Calculated properties

rVV10 gives AlBAs2 (space group P-3m1) an electronic DOS in a window of about ±0.2 eV centered on the Fermi energy of 0.373 states/eV per atom.
LDA (VWN) gives the Ta-Ti-Nb-Cu compound TaTiNb$_2$Cu$_4$ (space group P4mm) (at 8 GPa) an electronic DOS in a window of about ±0.2 eV centered on the Fermi energy of 0.765 states/eV per atom.
GFN1-xTB (tight binding) predicts that a sheet of NbS2 (-3% biaxial strain in its plane) has an electronic DOS in a window of about ±0.2 eV centered on the Fermi energy of 1.058 states/eV per atom, a strain energy per atom of 8.746 meV atom⁻¹ and a mean normal membrane stress (tension positive) of -1.759 N/m.
DFT-LDA predicts that the Zr-Au-In compound Zr$_2$Au$_2$In (space group P4/mbm) (on the lattice of Zr2Ni2In) has an electronic DOS in a window of about ±0.2 eV centered on the Fermi energy of 0.521 states/eV per atom.
DFT (PBEsol) gives Heusler Co$_2$MnSi an electronic DOS in a window of about ±0.2 eV centered on the Fermi energy of 0.300 states/eV per atom, an average band velocity magnitude at E$_F$ of 5.189 10⁵ m/s, a spin polarization P close to the Fermi level of 97.04 % and a maximum local spin moment of 2.932 μ_B. Measurements on it find an ordered moment of 3.57 μB (Heusler, for Mn).
DFT (PBEsol) predicts that ordered Na$_{0.5}$Li$_{0.5}$Pd$_3$ (space group C2/m) has an electronic DOS in a window of about ±0.2 eV centered on the Fermi energy of 1.161 states/eV per atom.
r2SCAN meta-GGA gives Ti$_3$PtSi$_4$ (titanium platinum silicide) (space group Pm) an electronic DOS in a window of about ±0.2 eV centered on the Fermi energy of 0.556 states/eV per atom.
DFT (PBE) predicts that PbBaO$_2$S (space group P4/mmm) (on the lattice of BaSnO2S) (remark: doubtful) has an electronic DOS in a window of about ±0.2 eV centered on the Fermi energy of 0.191 states/eV per atom.
DFT (PBE) gives the Li-Ag-Al-Sn compound Li$_4$AgAlSn$_2$ (space group C2/m) an electronic DOS in a window of about ±0.2 eV centered on the Fermi energy of 0.249 states/eV per atom.
WC predicts that a nanosheet of TaWTe$_4$ (tantalum tungsten telluride) has an electronic DOS in a window of about ±0.2 eV centered on the Fermi energy of 0.667 states/eV per atom.
DFT (PBEsol) predicts that LaAl$_2$Ge$_2$ (lanthanum aluminum germanide) (space group P$\bar{3}$m1) has an electronic DOS in a window of about ±0.2 eV centered on the Fermi energy of 0.367 states/eV per atom, a polarization-averaged intraband plasma energy of 4.390 eV, an intraband plasma energy for polarisation parallel to the basal plane of 5.165 eV, a c-axis Drude plasma frequency of 2.111 eV, a direction-averaged ρλ of 17.81 10⁻¹⁶ Ω m² and a resistivity–mean free path product in the basal plane of 13.25 10⁻¹⁶ Ω m².
r2SCAN meta-GGA predicts that Ca$_2$TiNbO$_6$ (calcium titanium niobium oxide) (space group P4/mmm) has an electronic DOS in a window of about ±0.2 eV centered on the Fermi energy of 0.194 states/eV per atom.
DFT (PBEsol) predicts that the Lu-Ir-Au-Ag compound Lu$_4$IrAuAg$_2$ (space group R$\bar{3}$m) (-3.6% uniaxial strain along [0001]) has an electronic DOS in a window of about ±0.2 eV centered on the Fermi energy of 0.554 states/eV per atom, a strain energy per atom of 12.54 meV atom⁻¹ and a uniaxial stress σ (positive in tension) of -5.695 GPa.
DFT (PBEsol) gives the Co-Cu-Pt compound CoCuPt (space group P6$_3$/mmc) an electronic DOS in a window of about ±0.2 eV centered on the Fermi energy of 1.241 states/eV per atom, a spin polarization P close to the Fermi level of -73.64 % and a maximum local spin moment of 1.874 μ_B.
DFT-LDA gives the Ir-Cu compound IrCu (space group P$\bar{6}$m2) an electronic DOS in a window of about ±0.2 eV centered on the Fermi energy of 1.222 states/eV per atom and an average band velocity magnitude at E$_F$ of 2.992 10⁵ m/s.
DFT (PBE) predicts that the Ta-Mo compound TaMo (space group Pm$\bar{3}$m) (+3.6% shear strain between [001] and [110]) has an electronic DOS in a window of about ±0.2 eV centered on the Fermi energy of 0.618 states/eV per atom, an average band velocity magnitude at E$_F$ of 7.618 10⁵ m/s and a τ$_{shear}$ of 2.184 GPa.
DFT (PBE) predicts that MnFe6Pt (space group P4/mmm) has an electronic DOS in a window of about ±0.2 eV centered on the Fermi energy of 1.088 states/eV per atom, a spin polarization P close to the Fermi level of 15.54 % and a maximum local spin moment of 2.397 μ_B.
r2SCAN meta-GGA gives ordered Hf$_{0.5}$Ti$_{0.5}$WSi$_2$ (space group Pm) an electronic DOS in a window of about ±0.2 eV centered on the Fermi energy of 0.282 states/eV per atom.
DFT (PBEsol) predicts that a nanosheet of HfNbS$_4$ (hafnium niobium sulfide) (+2% biaxial strain in its plane) has an electronic DOS in a window of about ±0.2 eV centered on the Fermi energy of 0.484 states/eV per atom.
WC predicts that the Ni-Fe compound NiFe (space group R$\bar{3}$m) has an electronic DOS in a window of about ±0.2 eV centered on the Fermi energy of 0.939 states/eV per atom, an average band velocity magnitude at E$_F$ of 3.447 10⁵ m/s, a spin polarization P close to the Fermi level of -40.68 % and a maximum local spin moment of 2.394 μ_B. In the lab, NiFe (alloy, Fm-3m) shows an ordered moment of 2.6 μB (for Fe, neutron diffuse scattering).
DFT (PBE) predicts that In$_2$BAs$_3$ (space group P3m1) (-1% uniaxial strain along [0001]) has an electronic DOS in a window of about ±0.2 eV centered on the Fermi energy of 0.066 states/eV per atom.
r2SCAN meta-GGA predicts that the Pt-Ir-In compound Pt$_2$IrIn (space group P4/mmm) has an electronic DOS in a window of about ±0.2 eV centered on the Fermi energy of 0.662 states/eV per atom and an average band velocity magnitude at E$_F$ of 5.089 10⁵ m/s.
DFT (PBE) predicts that the Fe-Pt compound Fe$_5$Pt$_3$ (space group Im$\bar{3}$m) has an electronic DOS in a window of about ±0.2 eV centered on the Fermi energy of 1.315 states/eV per atom, a spin polarization P close to the Fermi level of -77.56 % and a maximum local spin moment of 2.902 μ_B.
DFT (PBEsol) gives the Ta-W-Co compound TaWCo$_6$ (space group P$\bar{6}$m2) (-2% uniaxial strain along [0001]) an electronic DOS in a window of about ±0.2 eV centered on the Fermi energy of 0.933 states/eV per atom and a uniaxial stress σ (positive in tension) of -9.692 GPa.
DFT (PBE) predicts that LiMgGa2Ge2 (space group P3m1) (+6.75% shear strain between [0001] and [1-100]) has an electronic DOS in a window of about ±0.2 eV centered on the Fermi energy of 0.295 states/eV per atom.
vdW-DF2 gives Cs (space group Im-3m) (-1.6% uniaxial strain along [001]) an electronic DOS in a window of about ±0.2 eV centered on the Fermi energy of 0.973 states/eV per atom and an average band velocity magnitude at E$_F$ of 6.447 10⁵ m/s.
DFT (PBE) predicts that Ta2TiVC4 (space group C2/m) (-1% uniaxial strain along [010]) has an electronic DOS in a window of about ±0.2 eV centered on the Fermi energy of 0.402 states/eV per atom.
DFT-LDA gives Ta$_3$WSi$_2$Ge$_2$ (space group Pm) an electronic DOS in a window of about ±0.2 eV centered on the Fermi energy of 0.452 states/eV per atom.
DFT (PBEsol) gives rock-salt europium sulphide (space group Fm$\bar{3}$m) (-1.6% uniaxial strain along [111]) (remark: doubtful) an electronic DOS in a window of about ±0.2 eV centered on the Fermi energy of 0.715 states/eV per atom and a spin polarization P close to the Fermi level of 82.16 %.
DFT (PBEsol) predicts that MnFeCo2 (space group P2/m) (remark: doubtful) has an electronic DOS in a window of about ±0.2 eV centered on the Fermi energy of 1.290 states/eV per atom.
DFT-LDA gives trisodium antimonide (Na$_3$Sb) (space group Pmm2) (on the lattice of Ag3Sb) an electronic DOS in a window of about ±0.2 eV centered on the Fermi energy of 0.261 states/eV per atom and an average band velocity magnitude at E$_F$ of 7.440 10⁵ m/s.
PBEsol+D3(BJ) predicts that NaSb (space group F-43m) has an electronic DOS in a window of about ±0.2 eV centered on the Fermi energy of 1.993 states/eV per atom and an average band velocity magnitude at E$_F$ of 2.981 10⁵ m/s.